Simulation summary

Measurements on Gd2CuO4 (I4/mmm) find a volume of 12.85 Å³/atom (diffraction). Within r²SCAN+U, Gd₂CuO₄ (No. 139) is found to have a cell volume per atom of 12.8 Å^3/atom. chalcopyrite CdSnP₂ (No. 122) was studied in DFT (r2SCAN), where its cell volume per atom equals 25.5 Å^3/atom. Within DFT (r2SCAN), HgZn₂Se₃ (No. 9) is found to have a cell volume per atom of 24.7 Å^3/atom. Mn₅Ga₂Al (No. 139) was studied in DFT (r2SCAN), where its cell volume per atom equals 14.0 Å^3/atom. Zr3WN6 (Ia-3) was studied in DFT (r2SCAN), where its cell volume per atom equals 12.5 Å^3/atom. MgV₄O₁₀ (No. 2) was studied in r²SCAN+U, where its cell volume per atom equals 12.6 Å^3/atom. Within DFT (r2SCAN), LaCo2GeN (Cmcm) is found to have a cell volume per atom of 14.8 Å^3/atom. KBaBr₃ (No. 148) was studied in DFT (r2SCAN), where its cell volume per atom equals 42.8 Å^3/atom.